Calculated properties

Q: What does GGA-PBE give for the Fe4Ni(010) surface [No. 69] (8.0 Å slab)?
A: The WF is 4.76 eV.

Task: estimate the GGA-PBE result for a (100)-oriented film of TaW (with a thickness of about 11 Å).
Answer: WF 4.05 eV

Q: What does GGA-PBEsol give for a (10-10) film of NbN (about 8 Å thick, with Ta for the outermost Nb)?
A: The WF is 4.05 eV.

Q: What does LDA give for the (100) surface of KNi2Se2 [I4/mmm] (7.7 Å film)?
A: The WF is 4.11 eV.

Task: estimate the GGA-PBEsol result for the (100) surface of In2BAlN4 [I-4] (4.6 Å film).
Answer: WF 4.22 eV

Q: What does LDA give for the Co4SiGe(010) surface [No. 11] (5.6 Å slab)?
A: The WF is 4.87 eV.

Q: What does GGA-PBE give for the metallic rhodium(110) surface [No. 225] (10.7 Å slab)?
A: The WF is 4.27 eV.
In experiments on it, the work function is 4.8 eV ((110) face).

Q: What does GGA-PBE give for the NiAs-type titanium(II) sulfide(10-10) surface (8.5 Å slab)?
A: The WF is 3.88 eV.

Task: estimate the GGA-PBEsol result for the C54 titanium disilicide(001) surface [No. 70] (8.6 Å slab).
Answer: WF 3.53 eV
Measurements on TiSi2 (Fddd) find a work function of 4.1 eV.

Task: estimate the GGA-PBE result for the PtPdSi(110) surface [No. 216] (4.1 Å slab).
Answer: WF 5.12 eV

Q: What does GGA-PBEsol give for the FeNiB2(010) surface [No. 26] (11.7 Å slab) (remark: doubtful)?
A: The WF is 5.24 eV.

Task: estimate the r²SCAN result for the (101) surface of Zr2Ga [I4/mcm] (4.2 Å film).
Answer: WF 3.84 eV